O2Si [Pna2_1], under uniaxial strain of -1.5% in the [001] direction by PBE => calculated Eg (direct) 5.724 eV; vs measured: unstrained O2Si (P42/mnm): optical gap = 8.75 eV (single crystal, 290 K, optical absorption threshold)
Cu2ZnSnS4 [I-42m], +2.25% shear strain between [110] and [001] by AM05 (remark: doubtful: the gap is so narrow that the bands may be crossed or inverted) => calculated Eg (direct) 0.082 eV
MoO6W [P2_1/m] by rev-vdW-DF2 => calculated Eg (direct) 1.971 eV
B2GaN2P [P3m1] by GW (G0W0@PBE) => calculated Eg (direct) 1.780 eV
CdMg4S4Te [R3m], +2% biaxial strain in the (0001) plane by PBE => calculated Eg (direct) 0.793 eV
Na2O4SiZn [Pc], -2.4% (001) biaxial strain by GLLB-SC => calculated Eg (direct) 6.868 eV
Li8O6Pb [R-3], strained +4.5% in shear between [1-100] and [0001] by HSE06@PBE => calculated Eg (direct) 4.152 eV
fluorite O2Ti by GW (G0W0@PBE) => calculated Eg (direct) 2.912 eV; vs measured: O2Ti (anatase, I41/amd): smallest direct gap = 3.98 eV (experiment quoted from earlier work)